Simulation summary

Formula; Space group; Case; Method; Result; lab value
Cu2Hg2Se2IBr; P21; -; HSE06+D3; magnetic moment per atom 0.00 μB/atom; -
RhFe₃Ti₄; Im3̄m, No. 229; -; r²SCAN; ΔHf -0.37 eV per atom; -
BaCaMo2O8; P2/c; -; HSE06; "computed direct gap Eg^dir 5.19 eV; ρ 4.61 g/cm3; ΔE vs. competing phases 14 meV per atom"; -
Ti₄N₅; C2/m, No. 12; -; r²SCAN; "ρ 4.67 g/cm3; crystal binding energy relative to isolated atoms 6.48 eV per atom; electronic density of states at the Fermi level N(EF) 0.21 per eV per atom"; -
Al₂ScLu; Fm3̄m, No. 225; -; r²SCAN; magnetic moment per atom 0.00 μB/atom; -
Mg₃Gd; Fm3̄m, No. 225; -; r²SCAN; "elastic shear modulus 29 GPa; modulus of elasticity in tension 70 GPa"; -
PdFeKF₆; Pnma, No. 62; -; r2SCAN+U; ΔHf -2.35 eV per atom; -
U4ZrC3; R-3m; species: H2O; r²SCAN; "exothermicity of the H₂O uptake reaction 4.12 eV per molecule; relative mass taken up as H₂O in the first step 0.7 %"; -
LaAgAu; Imm2; -; r²SCAN; "B 68 GPa; elastic shear modulus 15 GPa; modulus of elasticity in tension 41 GPa"; -
TaB2; P63/mmc; -; r²SCAN; atomic volume 9.7 Å³ per atom; TaB2 (P6/mmm): volume 8.81 Å³/atom (diffraction)
Cu₃LiBrCl₃; R3m, No. 160; -; r2SCAN+rVV10; incompressibility 47 GPa; -
Lu₂TeO₆; P312, No. 149; -; HSE06; atomic volume 13.2 Å³ per atom; -